DFT results

CuClI (C2/m, No. 12), isolated sheet, 2 layers
functional: r²SCAN+rVV10
calculated band gap: 0.00 eV

BaPbCa2Te4 (P4/mmm)
functional: HSE06 hybrid DFT
calculated band gap: 1.82 eV

MgCd2Se3 (C2/m, No. 12)
functional: r2SCAN meta-GGA
calculated band gap: 0.54 eV

Hf2TiSnTe5S3 (Pm, No. 6)
functional: SOGGA
calculated band gap: 0.00 eV

Y3PtGa3Sn2 (P-62m, No. 189)
functional: DFT (PBEsol)
calculated band gap: 0.00 eV

Y2Cu2Ga (Immm), (100) surface, 8.2 Å film
functional: r2SCAN meta-GGA
calculated band gap: 0.00 eV

Pt5NiGeSi2(010) (Amm2, No. 38), 17.3 Å film
functional: r2SCAN meta-GGA
calculated band gap: 0.00 eV

BaSn2O3 (Imma), (001) surface, 5.1 Å film
functional: optPBE-vdW
calculated band gap: 1.26 eV

ordered BaZnSi0.5Sn0.5(11-20) (P-6m2, No. 187), 6.7 Å film
functional: HISS
remark: doubtful
calculated band gap: 0.22 eV

Ti2Cu3Si(10-10) (P6_3/mmc, No. 194), 8.4 Å film
functional: HSEsol
calculated band gap: 0.00 eV

YbPtGe(001) (Pnma, No. 62), 7.4 Å film
functional: TM
remark: 4f levels left out
calculated band gap: 0.00 eV
measured: bulk YbPtGe (Pnma): band gap = 0 eV (a metal, no gap)

WTiO4, film with its surfaces parallel to the (110) planes, about 7 Å thick ({100} on the underlying tetragonal axes), with Se for the outermost O
functional: r2SCAN meta-GGA
calculated band gap: 0.25 eV